First-principles data

rVV10 run on monoclinic C4H2N10O7 (Pc), external pressure of 6 GPa (remark: doubtful) finished: electron effective mass = 3.56 electron masses
MACE-MPA-0 (machine-learned potential) run on trigonal VIr4Si5 (P3m1) (remark: without LO-TO splitting) finished: highest zone-center phonon = 362 cm⁻¹
r2SCAN run on Zr2MoGe2 (P4/mbm) finished: volume = 17.9 Å³ per atom
SevenNet-0 (machine-learned potential) run on orthorhombic TaW2Ge (Ama2) (remark: without LO-TO splitting) finished: highest zone-center phonon = 215 cm⁻¹
r2SCAN run on tetragonal Co2IrNi (P4/mmm) finished: calculated band gap = 0.00 eV
rVV10 run on C5H8Cl8Nb2O5 (P21/c) finished: volume = 15.7 Å³ per atom; vs measured: volume = 15.98 Å³/atom (173 K, diffraction)
PBEsol run on orthorhombic La2Ni2Ag (Cmmm) finished: density of states within about 0.2 eV of the Fermi level = 0.776 states/eV per atom
r2SCAN+D3(BJ) run on orthorhombic Ge3Si3C4 (Imm2) finished: density of states within about 0.2 eV of the Fermi level = 0.115 states/eV per atom